Calculated properties

Compound, Symmetry, Functional, Result
Ba2SrCl6, Immm, DFT-HSE06, calculated Eg (direct) 6.78 eV
SnCs4SeCl4, "P-1, no. 2", r²SCAN+rVV10, calculated bandgap energy 2.08 eV
Ga2Ni2VTi, "P63/mmc, no. 194", DFT-PBE, calculated bandgap energy 0.00 eV
nickel cobaltite (NiCo2O4), "Imma, no. 74", "a Pourbaix diagram (r²SCAN+U, with tabulated energies of ions and oxides)", Pilling–Bedworth ratio for the O-containing solids formed at the material's least stable point from 0.6 to 1.5 V at pH 14 0.0